First-principles data

When SnGeCSi5 (P222) (-1.5% uniaxial strain along [001]) is calculated with DFT-r2SCAN, the lattice constant a is 5.290 Å, the lattice constant b is 5.378 Å, the lattice constant c is 5.303 Å, the density is 3.784 g/cm³, the mean distance to the nearest neighbour is 2.170 Å and the shortest distance from Si to its first shell of neighbours is 2.023 Å. When rhombohedral barium bismuth oxide (R-3) (under uniaxial strain of -2% in the [0001] direction) is calculated with DFT-HSE06, the lattice constant a is 6.209 Å, the lattice constant c is 14.63 Å, the density is 8.041 g/cm³, the mean distance to the nearest neighbour is 2.247 Å, the shortest distance from Bi to its first shell of neighbours is 2.107 Å and the longest distance from Bi to its first shell of neighbours is 2.301 Å. When unstrained BaBiO3 (R-3) is measured, a = 6.179, c = 15.039 Å (diffraction). When unstrained BaBiO3 (orthorhombic) is measured, the density is 7.88 g/cm³. We ran DFT-HSE06 on Sc2Se2Te (Immm) (+1% biaxial strain in the (001) plane) and found that its lattice constant a is 4.010 Å, its lattice constant b is 5.420 Å, its lattice constant c is 12.57 Å, its density is 4.565 g/cm³, its mean distance to the nearest neighbour is 2.736 Å and its shortest distance from Te to its first shell of neighbours is 2.911 Å. When ferroelectric LN (R3c) is calculated with DFT-PBEsol, the lattice constant a is 5.133 Å, the lattice constant c is 13.81 Å, the density is 4.673 g/cm³ and the mean distance to the nearest neighbour is 1.917 Å. Measurements on it find a = 5.147, c = 13.856 Å (298 K, stoichiometric composition, X-ray diffraction) and a density of 4.64 g/cm³ (trigonal, X-ray density). When Ti2GeN (R-3m) is calculated with DFT-r2SCAN, the lattice constant a is 3.033 Å, the lattice constant c is 19.51 Å, the density is 5.846 g/cm³ and the mean distance to the nearest neighbour is 2.250 Å. When IrCo5 (C2/m) is calculated with DFT-PBEsol, the lattice constant a is 8.291 Å, the lattice constant b is 2.535 Å, the lattice constant c is 6.981 Å, the density is 12.14 g/cm³, the mean distance to the nearest neighbour is 2.445 Å and the β of the conventional cell is 114.8 °. We ran DFT-r2SCAN on TiNi3 (Pmmn) and found that its lattice constant a is 4.069 Å, its lattice constant b is 5.056 Å, its lattice constant c is 4.466 Å, its density is 8.094 g/cm³ and its mean distance to the nearest neighbour is 2.492 Å. When CaTi2O4 (Cmcm) is calculated with DFT-r2SCAN, the lattice constant a is 3.081 Å, the lattice constant b is 9.725 Å, the lattice constant c is 10.05 Å, the density is 4.406 g/cm³, the mean distance to the nearest neighbour is 2.048 Å and the shortest distance from O to its first shell of neighbours is 1.966 Å. As measured, it has a = 3.136, b = 9.727, c = 9.976 Å (diffraction, on the paper's own axes). We ran rVV10 on C5H16N2O10P2 (P-1) (under 1 GPa) and found that its lattice constant a is 6.766 Å, its lattice constant b is 9.398 Å, its lattice constant c is 10.41 Å, its density is 1.841 g/cm³, its mean distance to the nearest neighbour is 1.144 Å and its shortest distance from O to its first shell of neighbours is 0.981 Å. We ran DFT-r2SCAN on PdNi3Au3In5 (P3m1) and found that its lattice constant a is 5.375 Å, its lattice constant c is 9.138 Å, its density is 10.51 g/cm³ and its mean distance to the nearest neighbour is 2.656 Å. When Hf3ZrRu4 (C2/m) is calculated with DFT-r2SCAN, the lattice constant a is 9.157 Å, the lattice constant b is 6.471 Å, the lattice constant c is 10.24 Å, the density is 12.62 g/cm³, the mean distance to the nearest neighbour is 2.795 Å and the β of the conventional cell is 116.6 °. When A15 Cr3Pt is calculated with DFT-PBEsol, the lattice constant a is 4.613 Å, the density is 11.88 g/cm³ and the mean distance to the nearest neighbour is 2.374 Å. When it is measured, a = 4.706 Å (A15). We ran DFT-r2SCAN on Np (neptunium) (P4/nmm) (biaxially strained by +1% in the (001) plane) and found that its lattice constant a is 4.616 Å, its lattice constant c is 3.445 Å, its density is 21.45 g/cm³, its mean distance to the nearest neighbour is 2.537 Å, its shortest distance from Np to its first shell of neighbours is 2.537 Å and its longest distance from Np to its first shell of neighbours is 2.537 Å. In the lab, unstrained Np (β (Ad), P4/nmm) shows a = 4.9, c = 3.39 Å (form stable at 278-540 C). In the lab, unstrained Np (β, tetragonal, P4/nmm) shows a density of 19.36 g/cm³ (phase stable 553-850 K). When Mo2Co5Rh (Amm2) (biaxially strained by +2% in the (010) plane) is calculated with DFT-PBEsol, the lattice constant a is 4.164 Å, the lattice constant b is 5.080 Å, the lattice constant c is 9.004 Å, the density is 10.28 g/cm³, the mean distance to the nearest neighbour is 2.503 Å and the shortest distance from Mo to its first shell of neighbours is 2.494 Å. When Ga7P2Bi2Sb3 (R3m) (under 2 GPa) is calculated with DFT-r2SCAN, the lattice constant a is 4.198 Å, the lattice constant c is 72.22 Å, the density is 6.025 g/cm³, the mean distance to the nearest neighbour is 2.517 Å, the shortest distance from Sb to its first shell of neighbours is 2.590 Å and the longest distance from Sb to its first shell of neighbours is 2.639 Å. We ran DFT-r2SCAN on CoPt3Ni2Si3 (Imm2) (under uniaxial strain of +1% in the [001] direction) and found that its lattice constant a is 2.851 Å, its lattice constant b is 4.250 Å, its lattice constant c is 19.89 Å, its density is 11.65 g/cm³, its mean distance to the nearest neighbour is 2.348 Å and its shortest distance from Ni to its first shell of neighbours is 2.241 Å. We ran DFT-r2SCAN on Ti2CoNiSi4 (Pm) and found that its lattice constant a is 4.958 Å, its lattice constant b is 3.777 Å, its lattice constant c is 5.952 Å, its density is 5.329 g/cm³, its mean distance to the nearest neighbour is 2.393 Å and its β of the conventional cell is 114.4 °. When Co2NiCuAl4 (Pmm2) is calculated with DFT-PBEsol, the lattice constant a is 2.833 Å, the lattice constant b is 4.063 Å, the lattice constant c is 8.165 Å, the density is 6.150 g/cm³ and the mean distance to the nearest neighbour is 2.455 Å. We ran DFT-PBEsol on Ti2VTe4 (P-1) and found that its lattice constant a is 3.700 Å, its lattice constant b is 6.802 Å, its lattice constant c is 7.323 Å, its density is 6.884 g/cm³, its mean distance to the nearest neighbour is 2.700 Å and its shortest distance from Ti to its first shell of neighbours is 2.694 Å. When Ir21B6Sn2 (Fm-3m) (at 5 GPa) is calculated with DFT-r2SCAN, the lattice constant a is 11.44 Å, the density is 19.25 g/cm³, the mean distance to the nearest neighbour is 2.310 Å, the shortest distance from Ir to its first shell of neighbours is 2.245 Å, the longest distance from Ir to its first shell of neighbours is 2.699 Å and the change in volume is -1.457 %. We ran DFT-r2SCAN on Cu9In2Ge (P4/mmm) (biaxially strained by +1% in the (110) plane) and found that its lattice constant a is 3.774 Å, its lattice constant c is 11.36 Å, its density is 8.976 g/cm³, its mean distance to the nearest neighbour is 2.612 Å, its shortest distance from In to its first shell of neighbours is 2.644 Å and its longest distance from In to its first shell of neighbours is 2.732 Å. When In6AlP3As4 (R3m) is calculated with DFT-r2SCAN, the lattice constant a is 3.894 Å, the lattice constant c is 68.18 Å, the density is 6.166 g/cm³, the mean distance to the nearest neighbour is 2.746 Å, the shortest distance from As to its first shell of neighbours is 2.802 Å and the longest distance from As to its first shell of neighbours is 2.847 Å. When HfSn2PtSe8 (P3m1) is calculated with r2SCAN+rVV10, the lattice constant a is 3.778 Å, the lattice constant c is 24.17 Å, the density is 6.907 g/cm³ and the mean distance to the nearest neighbour is 2.651 Å. When Fe2Mn3Pt (P-3m1) (biaxially strained by -1.2% in the (0001) plane) is calculated with DFT-PBEsol, the lattice constant a is 4.026 Å, the lattice constant c is 5.080 Å, the density is 10.98 g/cm³, the mean distance to the nearest neighbour is 2.450 Å, the shortest distance from Pt to its first shell of neighbours is 2.520 Å and the longest distance from Pt to its first shell of neighbours is 2.540 Å.